Calculated properties

YSc5N6 (C2/m), (100) surface, 14.3 Å film; PET-OMat-S (machine-learned potential); surface energy γ: 2.6 J/m^2
trigonal Ga₂AlN₃(101̄0) slab (P3̄m1), 10.3 Å film; WC; electron work function: 5.4 eV
hexagonal CuCo(112̄0) slab (P6̄m2), 6.1 Å film; DFT (PBEsol); surface energy γ: 2.4 J/m^2
orthorhombic Ta₂O₅ (Pmmn); MACE-MPA-0 (machine-learned potential) (remark: doubtful); V/N: 14 Å3/atom [observed: Ta2O5 (Pmmm): volume 12.73 Å³/atom (diffraction)]